Computed values

tetragonal LaAc2MnO [P4/mmm, tetragonal]
functional: r²SCAN
D_calc: 7.72 g/cm³
energy above the convex hull of competing phases: 146 meV atom⁻¹
energy of cohesion: 4.50 eV per atom
density of states at the Fermi level: 0.75 per eV per atom

IrSbTe [P213], start: r²SCAN
functional: GW (G0W0@r²SCAN)
calculated energy band gap: 1.07 eV

tetragonal KCoO2 [I-42d, tetragonal], transition: Néel
functional: PBE+U linear response, Monte Carlo
antiferromagnetic ordering temperature T_N from linear-response exchange parameters: 705 K

monoclinic La(SeO4)Br [C2/m, monoclinic]
functional: HSE06
calculated energy band gap: 3.80 eV

triclinic Ca2CuIrO6 [P-1, triclinic]
functional: r²SCAN
largest atomic magnetic moment: 1.05 Bohr magnetons
magnetisation μ0M: 0.00 T

Mn9Al [Pmc21]
functional: r²SCAN
total magnetic moment per atom: 0.00 μB/atom

LiBC [F-43m]
functional: r²SCAN
total magnetic moment per atom: 0.00 μB/atom

monoclinic Na2CoFeO4 [P2/m, monoclinic]
functional: r²SCAN
heat of formation: -1.64 eV per atom

monoclinic Gd2CoGe2 [C2/m, monoclinic]
functional: r²SCAN
heat of formation: -0.74 eV per atom

trigonal Bi4As2Te3 [P-3m1, trigonal]
functional: r²SCAN+rVV10
calculated Eg^dir: 0.36 eV

rhombohedral La3Mn2Sb3O14 [R-3m, rhombohedral]
functional: r²SCAN+U
total magnetic moment per atom: 0.00 μB/atom

tetragonal RhIrPt [I4mm, tetragonal]
functional: r²SCAN
D_calc: 18.84 g/cm³
energy above the convex hull of competing phases: 0 meV atom⁻¹
density of states at the Fermi level: 1.15 per eV per atom

orthorhombic RhZn2 [Cmcm, orthorhombic]
functional: PBE
total magnetic moment per atom: 0.00 μB/atom

monoclinic AgAuSe2 [P2_1/c, monoclinic]
functional: HSE06
calculated energy band gap: 0.14 eV

cubic Ag2MoO4
functional: r²SCAN
heat of formation: -1.31 eV per atom
experiment: formation enthalpy = -838.2 kJ/mol (powder, 298.15 K, solution calorimetry)

tetragonal SrCu2(BO3)2 [I-42m, tetragonal]
functional: r²SCAN
D_calc: 4.08 g/cm³
energy above the convex hull of competing phases: 35 meV atom⁻¹
energy of cohesion: 5.65 eV per atom
experiment: density = 4.1 g/cm³ (tetragonal)